Simulation summary

antiperovskite Sc3InB (space group Pm-3m) by PET-OMat-S (machine-learned potential) -> cell volume per atom 21 A^3/atom [experiment: volume = 18.96 Å³/atom (diffraction)]
ScCuO2 (space group #166) by r²SCAN -> cell volume per atom 11 A^3/atom [experiment: ScCuO2 (P63/mmc): volume = 12.79 Å³/atom (300 K, diffraction)]
hR3-CaSi2 by PBE+D3(BJ) -> cell volume per atom 22 A^3/atom [experiment: CaSi2 (P-3m1): volume = 22.25 Å³/atom (diffraction)]
B2 AlRu by GGA-PBEsol -> cell volume per atom 13 A^3/atom [experiment: volume = 13.39 Å³/atom (diffraction)]
GaIn2N3 (space group #139) by GGA-PBEsol -> cell volume per atom 12 A^3/atom
AlGaP2 (space group #156), -2% biaxial strain in the (0001) plane by GGA-PBEsol -> cell volume per atom 20 A^3/atom
NiAs-type TiAs (space group P63/mmc) by PET-OMAD-S (machine-learned potential) -> cell volume per atom 17 A^3/atom
B2 RhMg by LDA -> cell volume per atom 14 A^3/atom [experiment: volume = 14.88 Å³/atom (diffraction)]
L12 InAg3, -1.5% biaxial strain in the (001) plane by PBEsol+D3(BJ) (remark: doubtful: the k-mesh, or the interpolation on it, may be too coarse) -> cell volume per atom 17 A^3/atom [experiment: unstrained InAg3 (Pm-3m): volume = 17.79 Å³/atom (diffraction)]
zinc-blende AlAs (space group F-43m), +0.8% biaxial strain in the (111) plane by r²SCAN -> cell volume per atom 23 A^3/atom [experiment: unstrained AlAs (F-43m): volume = 22.67 Å³/atom (diffraction)]
β-HgS (space group #216) by TPSS -> cell volume per atom 27 A^3/atom [experiment: volume = 25.05 Å³/atom (diffraction)]
LiAlSi (space group F-43m) by rVV10 -> cell volume per atom 18 A^3/atom [experiment: volume = 17.38 Å³/atom (diffraction)]